Computed values

| Crystal | Symmetry | System | Method | Remark | Result | experimental value |
|---|---|---|---|---|---|---|
| trigonal C7 Si5 | No. 156 | - | SCAN | doubtful: it includes the strain energy of another functional's geometry | ΔEf 0.5 eV per atom | - |
| trigonal Hg3 Se1 Te2 | No. 164 | - | DFT (PBEsol) | without LO-TO splitting | maximum zone-center phonon frequency (no LO-TO splitting) 116 cm^-1 | - |
| orthorhombic C1 N1 Nb1 Ta1 | No. 25 | ε_[010] = +1%, uniaxial | PET-OMat-S (machine-learned potential) | - | strain energy 1.520 meV per atom; uniaxial stress σ (positive in tension) 4.397 GPa | - |
| Al2PAs | R3m | +1.5% biaxial strain in the (11-20) plane | SevenNet-0+D3(BJ) (machine-learned potential) | - | cell volume per atom 22 Å^3/atom | - |
| SnSi2 | P-3m1 | - | GFN1-xTB (tight binding) | - | B0 68 GPa | - |
| zinc-blende GaN | F-43m | - | GW (G0W0 from LDA) | - | calculated band gap 3.1 eV | band gap 3.3 eV (zincblende, 0 K) |
| rhombohedral Ag2 Bi1 | No. 166 | cell parameters taken from Ag2In | DFT (PBEsol) | - | basal-plane ρλ 8.808 10⁻¹⁶ Ω m²; out-of-plane (c-axis) ρλ product 10.40 10⁻¹⁶ Ω m² | - |
| trigonal P2 Sr1 Zn2 | No. 164 | sheared by +1.5% between the [11-20] and [0001] axes | PET-MAD-S 1.6 (machine-learned potential) | without LO-TO splitting | maximum zone-center phonon frequency (no LO-TO splitting) 299 cm^-1 | P2 Sr1 Zn2 (P-3m1): highest zone-centre phonon 313 cm⁻¹ (film, Raman) |
| cubic Cd1 Cs2 Fe1 N6 Si6 | No. 225 | - | DFT (LDA) | - | cell volume per atom 26 Å^3/atom | - |
| CoCu2In | P2/m | on the lattice of CoCu2Al | DFT (PBE) | - | net spin moment 0.0 μ_B/atom | - |
| orthorhombic Hf1 Nb1 Si4 Ti2 | No. 47 | at 10 gigapascals | DFT (PBE) | - | electronic DOS in a window of about ±0.2 eV centered on the Fermi energy 0.521 states/eV per atom | - |
| monoclinic Ge1 Ir1 Ni3 Si3 | No. 6 | - | optB88-vdW | - | cell volume per atom 14 Å^3/atom | - |
| trigonal Cu1 Ga1 | No. 156 | - | DFT (PBE) | - | out-of-plane (c-axis) ρλ product 10.20 10⁻¹⁶ Ω m² | - |
| BaPbSn2F8 | - | sheet, +3% biaxial strain in its plane | DFT (PBE) | - | valence band maximum below the vacuum level 6.0 eV | - |
| PdReSe2Te2 | Pm | - | r²SCAN+rVV10 | - | ΔEf -0.1 eV per atom | - |
| rosiaite (lead metaantimonate) | - | - | revPBE | - | cell volume per atom 16 Å^3/atom | volume 14.49 Å³/atom (diffraction) |
| CaScBiTe2Se2 | P2/m | - | DFT (PBEsol) | - | hole conductivity effective mass (directional harmonic mean) 0.387 m₀ | - |
| monoclinic Bi1 Sb3 Se6 | No. 8 | - | PBE+D3(BJ) | - | ΔEf -0.3 eV per atom | - |
| rhombohedral Ga1 O3 Y1 | No. 155 | R32 configuration, 57% heteroatomic pairs | optB88-vdW | doubtful: it includes the strain energy of another functional's geometry | ΔE relative to the R32 ordered structure (71% unlike pairs) -0.594 meV per atom | - |
| SnSi2O6 | C222 | at 2 GPa | DFT (PBEsol) | - | electron effective mass 0.63 m₀ | - |
| trigonal Ge3 S1 Se1 Te1 | No. 156 | - | PET-MAD-S 1.6 (machine-learned potential) | doubtful: it relaxed to a cell whose proportions differ from the given one's by over 8% | VRH shear modulus G 22.07 GPa; Hill Young's modulus EH 53.89 GPa; elastic stiffness coefficient c11 85.97 GPa; elastic stiffness coefficient c12 25.05 GPa; elastic stiffness coefficient c13 23.05 GPa; elastic stiffness coefficient c33 26.78 GPa | - |
| trigonal Bi1 Cu1 In1 Ni2 | No. 156 | - | SevenNet-0 (machine-learned potential) | - | lowest Γ-point phonon frequency excluding acoustic modes (imaginary reported as negative) 58.96 cm^-1 | - |
| Ti | Im-3m | at 10 GPa | DFT (LDA) | - | electronic DOS in a window of about ±0.2 eV centered on the Fermi energy 1.797 states/eV per atom; mean Fermi speed 3.603 10⁵ m/s | - |
| tetragonal Nb4N3 | - | +0.75% (110) biaxial strain | PW91 | - | calculated band gap 0.0 eV | unstrained NbN0.75 (alloy): band gap 0 eV (metallic, no gap) |
| tetragonal ordered MgHf0.5Zr0.5O3 | No. 123 | - | MACE-MPA-0 (machine-learned potential) | - | ΔEf -2.7 eV per atom | - |
| cubic Fe7 W1 | No. 229 | sheared by +0.75% between the [110] and [001] axes | DFT (PBEsol) | - | net spin moment 1.7 μ_B/atom | - |
| orthorhombic Al1 P1 Te4 | No. 23 | - | DFT (LDA) | doubtful: it includes the strain energy of another functional's geometry | ΔEf 0.0 eV per atom | - |
| orthorhombic Eu1 Ga3 Ni2 | No. 63 | - | PBE+U | - | net spin moment 1.2 μ_B/atom | - |
| rhombohedral Ag1 Na7 O4 | No. 166 | - | DFT (PBE) | - | cell volume per atom 21 Å^3/atom | - |
| orthorhombic Al5 Mo3 | No. 47 | - | MACE-MPA-0 (machine-learned potential) | doubtful: it relaxed to a cell whose proportions differ from the given one's by over 8% | cell volume per atom 15 Å^3/atom | - |
| rhombohedral C7 Si6 Sn1 | No. 160 | -1% (0001) biaxial strain | DFT (PBEsol) | - | cell volume per atom 11 Å^3/atom | - |
| orthorhombic ordered Ga0.5Al0.5As | No. 26 | - | DFT (PBEsol) | - | cell volume per atom 23 Å^3/atom | - |